How well do first-principles methods describe C14H12O8S4 (P-1)?

Volume: lab: 11.43 Å³/atom (100 K, diffraction) | calculated: r2SCAN+rVV10 10.86 Å³/atom; rVV10 11.01 Å³/atom; PET-OMAD-S+D3(BJ) (machine-learned potential) 10.61 Å³/atom; r2SCAN+D4 11.13 Å³/atom; HSE06+D3 11.51 Å³/atom; r2SCAN+D3(BJ) 11.04 Å³/atom; PET-OMat-S+D3(BJ) (machine-learned potential) 11.16 Å³/atom